Calculated properties

[GGA-PBEsol] Sn2TeSe [P4/mmm, no. 123]: volume = 30.1 Å³/atom
[MACE-MPA-0 (machine-learned potential)] GaInAs2 [P-4m2, no. 115]: volume = 26.7 Å³/atom
[GGA-PBEsol] Mg2SSe [R3m, no. 160]: volume = 24.3 Å³/atom
[GGA-PBE] TiGeSi [F222]: volume = 15.2 Å³/atom
[GGA-PBE] LaHO2 [P21/m, no. 11]: volume = 13.8 Å³/atom
[GGA-PBEsol] rhodium (Rh): volume = 13.5 Å³/atom; vs measured: volume = 13.75 Å³/atom (diffraction)
[GGA-PBE] FeScBi2O6 [R3, no. 146], (1,1) superlattice: volume = 13.6 Å³/atom
[PET-OMAD-S (machine-learned potential)] In2AlGaSb2As2 [Pc], 2 + 2 superlattice: volume = 28.5 Å³/atom
[PBE+D3(BJ)] HfTiSe2S2 [P3m1]: volume = 21.2 Å³/atom
[AM05] CoPd3S2Te2 [P3m1, no. 156]: volume = 17.5 Å³/atom
[PET-OMat-S (machine-learned potential)] Ni2RuPtSi2Ge2 [Pm, no. 6], (1,1) superlattice: volume = 14.2 Å³/atom
[EAM (force field)] PdNiCo2Fe2 [P3m1, no. 156], (1,1) superlattice: volume = 12.0 Å³/atom
[MACE-MPA-0 (machine-learned potential)] Al2B2N2AsP [P3m1, no. 156], (3,3) superlattice: volume = 12.2 Å³/atom
[PET-MAD-S 1.6 (machine-learned potential)] SiGeN2O [Cm], 2 + 2 superlattice: volume = 12.6 Å³/atom
[GGA-PBE] Li4Ag2BiSb [P-4m2], 1 + 1 superlattice: volume = 19.2 Å³/atom
[MACE-MPA-0 (machine-learned potential)] calcite-type aluminum orthoborate: volume = 8.2 Å³/atom; vs measured: volume = 7.91 Å³/atom (diffraction)
[PET-OMat-S (machine-learned potential)] ZnHgSeTe [R3m, no. 160]: volume = 30.1 Å³/atom
[GGA-PBEsol] ZnMgCd2O4 [P-4m2, no. 115], (1,1) superlattice: volume = 13.8 Å³/atom
[PET-OMAD-S (machine-learned potential)] Sc2AlGaN4 [P3m1], 2 + 2 superlattice: volume = 12.5 Å³/atom
[revPBE] Pt [Fm-3m]: volume = 15.8 Å³/atom; vs measured: volume = 15.08 Å³/atom (diffraction)
[PET-OMAD-S+D3(BJ) (machine-learned potential)] Al2Ga2PAs2Sb [Amm2], 1 + 1 superlattice: volume = 22.9 Å³/atom
[r²SCAN] WMoZr2Ge4Si4 [Pmc21, no. 26], (2,2) superlattice: volume = 15.7 Å³/atom
[GGA-PBEsol] zirconium nitride (ZrN) [P63/mmc, no. 194]: volume = 11.8 Å³/atom; vs measured: ZrN (Fm-3m): volume = 11.99 Å³/atom (diffraction)
[GGA-PBE] AlGaNP [Pm], 3 + 3 superlattice: volume = 15.7 Å³/atom
[GFN1-xTB (tight binding)] MoWSe2S2 [P3m1, no. 156], (4,4) superlattice (remark: doubtful: it relaxed to a cell whose proportions differ from the given one's by over 8%): volume = 18.2 Å³/atom
[SevenNet-0 (machine-learned potential)] PbAlAu2O4 [P-6m2, no. 187], (2,2) superlattice: volume = 14.2 Å³/atom
[MACE-MPA-0 (machine-learned potential)] InBN2 [P3m1, no. 156]: volume = 10.6 Å³/atom
[r²SCAN] BST50 (BaSrTi2O6) [P4/mmm, no. 123], (1,1) superlattice: volume = 12.4 Å³/atom
[SevenNet-0 (machine-learned potential)] Ni2Pd2SeSTe2 [P3m1, no. 156], (2,2) superlattice (remark: doubtful: it relaxed to a cell whose proportions differ from the given one's by over 8%): volume = 18.4 Å³/atom
[PET-MAD-S 1.6 (machine-learned potential)] CdGeN2 [P3m1]: volume = 13.6 Å³/atom
[SevenNet-l3i5 (machine-learned potential)] Mg2PI [R3m]: volume = 29.9 Å³/atom
[GFN1-xTB (tight binding)] GaAlPAs [R3m, no. 160], (1,1) superlattice: volume = 22.2 Å³/atom